First-principles data

CuAlSeS (space group I2_12_12_1), (101)-oriented surface / HSE06, with the vacuum from r2SCAN+rVV10 / HSE06-calculated ionization energy (IE): 6.17 eV / electron affinity (EA) from the HSE06 hybrid functional: 3.52 eV
Mg4Ga3B6 (space group R-3m) / DFT (r2SCAN) / crystal density: 3.92 g/cm3 / decomposition energy ΔEd (compound minus competing phases): 43 meV per atom / cohesive energy per atom: 4.16 eV atom⁻¹ / N(EF): 0.23 per eV per atom
alpha-lithium aluminium oxide (space group R-3m) / evGW0 from PBE / minimum vertical QP gap in eigenvalue-only self-consistent GW with fixed W (evGW0): 10.18 eV
CsHf2P3 (space group P-3m1) / r2SCAN+rVV10 / crystal density: 6.94 g/cm3 / decomposition energy ΔEd (compound minus competing phases): 61 meV per atom / cohesive energy per atom: 5.24 eV atom⁻¹ / N(EF): 0.19 per eV per atom
ThSb (space group Fm-3m) / DFT (PBE) / crystal density: 9.09 g/cm3 / cohesive energy per atom: 5.40 eV atom⁻¹ / N(EF): 0.81 per eV per atom
Ba4Bi2O (space group I4/mmm) / DFT (PBE) / crystal density: 6.14 g/cm3 / decomposition energy ΔEd (compound minus competing phases): 7 meV per atom / cohesive energy per atom: 3.71 eV atom⁻¹
BaRh2Ge2 (space group I4/mmm) / DFT (PBE) / E_f: -0.75 eV atom⁻¹
ordered Ga0.5Al0.5Sb (space group P-4m2) / an optimally tuned hybrid with spin-orbit coupling / calculated Eg: 0.93 eV
ZrSiSe (zirconium silicon selenide) (space group P4/nmm) / DFT-LDA / volume per atom: 17.6 A^3/atom; vs measured: volume 18.30 Å³/atom (diffraction)
CaInN (space group P4/nmm) / r2SCAN+rVV10 / magnetic moment: 0.00 μB per atom
K3Cu3Se2S (space group Cmcm) / r2SCAN+rVV10 / volume per atom: 28.0 A^3/atom
CaLaPtGe (space group Amm2) / DFT (r2SCAN) / E_f: -0.99 eV atom⁻¹
InGaS3 (space group Cmc2_1) / r2SCAN+rVV10 / magnetic moment: 0.00 μB per atom
NaGeSiH (space group P3m1) / DFT (r2SCAN) / E_f: -0.14 eV atom⁻¹
Hf3PbB (space group Pm-3m) / r2SCAN+rVV10 / bulk modulus: 130 GPa / shear modulus of elasticity: 74 GPa / elastic modulus (E): 186 GPa
Ba2AlTaO6 (barium aluminum tantalate) (space group Fm-3m) / hybrid DFT (HSE06) / calculated Eg: 5.18 eV
Pt2GeSb (space group Pmmn) / DFT (r2SCAN) / E_f: -0.42 eV atom⁻¹
Pb2MgMoO6 (space group R3) / DFT (r2SCAN) / E_f: -1.98 eV atom⁻¹
Tl2CuAlF6 (space group Fm-3m) / a learned potential, on slabs that it relaxed and DFT didn't / mean surface energy γ of the equilibrium morphology (slabs relaxed by ML force field, not by DFT): 0.28 J/m² / Wulff area fraction of the main facet family from slabs relaxed with a machine-learning potential but not with DFT: 89 % / Wulff shape flatness (MLIP-relaxed slabs, no DFT relaxation): 1 / elongation of the Wulff polyhedron based on surface slabs relaxed by a machine-learned force field instead of DFT: 1 / Wulff particle sphericity Ψ (surface slabs relaxed by a machine-learning force field, not DFT): 0.89
Ni6Sn2GeSi (space group P-6m2) / DFT (PBEsol) / volume per atom: 13.5 A^3/atom
SrBe2Si2O7 (space group Pmn2_1) / DFT (PBEsol) / E_f: -2.94 eV atom⁻¹
WTeO6 (space group R-3) / r2SCAN+D4 / volume per atom: 12.0 A^3/atom
D022 tantalum trialuminide (space group I4/mmm), (101)-oriented surface / r2SCAN+rVV10 / work function: 4.43 eV; vs measured: TaAl3 (phase not stated): work function 3 eV (1500 K, approximate)
CsY3Te4 (space group R-3m) / DFT (PBE) / volume per atom: 34.8 A^3/atom
BaSi (barium monosilicide) (space group Pnma), (001)-oriented surface / DFT (PBE) / work function: 2.54 eV
Li2SrO2 (space group Pnma), F on O's site / a hydrogen-like model (on r2SCAN's band mass) (remark: a hydrogen-like estimate) / EC − ED: 0.06 eV / deepest defect energy level (above the VBM or below the CBM, whichever is closer): 0.06 eV
K2CN2 (space group C2/m) / DFT (r2SCAN) / crystal density: 2.19 g/cm3 / decomposition energy ΔEd (compound minus competing phases): -161 meV per atom / cohesive energy per atom: 4.38 eV atom⁻¹
configuration 558017 of 1 Cu and 2 Si added to Cu(100) / PBEsol / total energy change from the initial state: -0.01 eV
witherite (barium carbonate) (space group Pnma) / DFT (r2SCAN) / E_f: -2.45 eV atom⁻¹; vs measured: formation enthalpy -1216 kJ/mol (298 K)
HgSnF6 (space group R-3) / rev-vdW-DF2 / crystal density: 5.90 g/cm3 / decomposition energy ΔEd (compound minus competing phases): -35 meV per atom
Os-covered Ru(0001) strained by +1.6% at a temperature of 35 °C and a pressure of 10 Pa / RPBE / lowest second-layer exchange energy: -0.17 eV / energy barrier for the OH + H reaction: 0.80 eV
CaUSi (space group P4/nmm) / DFT (r2SCAN) / crystal density: 6.92 g/cm3 / cohesive energy per atom: 4.38 eV atom⁻¹ / N(EF): 1.06 per eV per atom